Calculated properties

ordered LiAgSe$_{0.75}$S$_{0.25}$ (Cm, monoclinic); GGA-PBEsol; volume 18.9 Å³ per atom
In4Te3 (R-3m); GGA-PBEsol; volume 29.5 Å³ per atom; vs experiment: In4Te3 (Pnnm): volume 31.62 Å³/atom (diffraction)
SnSe (Fmm2), at 4 GPa; r2SCAN+rVV10; volume 25.7 Å³ per atom; vs experiment: SnSe (Fm-3m) at ambient pressure: volume 27.27 Å³/atom (diffraction)
HfFeIrIn (F$\bar{4}$3m, cubic), +1.2% isotropic strain within the (110) plane; HSE06 hybrid DFT; volume 16.2 Å³ per atom
Ba2MgInZn2Ga4 (C222), -1% biaxial strain in the (001) plane; r2SCAN+rVV10+SOC; volume 23.0 Å³ per atom
In4AlAsSb4 (R3m); r2SCAN meta-GGA; volume 32.7 Å³ per atom
B$_5$PAsSb$_3$ (R3m, rhombohedral); r2SCAN+rVV10; volume 15.8 Å³ per atom
CdSnS$_2$ (P4/mmm, tetragonal); GGA-PBEsol; volume 21.4 Å³ per atom
ordered Ge$_{0.25}$Si$_{0.75}$ (P$\bar{4}$m2, tetragonal), +1.5% isotropic strain within the (001) plane; GFN1-xTB (tight binding); volume 22.9 Å³ per atom
NiCu4 (I4/m); GGA-PBEsol; volume 11.1 Å³ per atom
MoSTe (Cm, monoclinic); HSE06+D3(BJ); volume 20.1 Å³ per atom
BaScAu$_2$ (P4/mmm, tetragonal); MS-B86bl; volume 24.7 Å³ per atom
PtGe$_2$ (Pnnm, orthorhombic); HSE06 hybrid DFT; volume 17.5 Å³ per atom; vs experiment: volume 17.39 Å³/atom (diffraction)
LaNiAl2 (Cmcm); GGA-PBEsol; volume 19.2 Å³ per atom
Cs$_3$SeO$_4$H (P$\bar{4}$3m, cubic); MACE-MPA-0 (machine-learned potential); volume 26.0 Å³ per atom
TaRuIrRh (Pmmm, orthorhombic); DFT-LDA; volume 14.1 Å³ per atom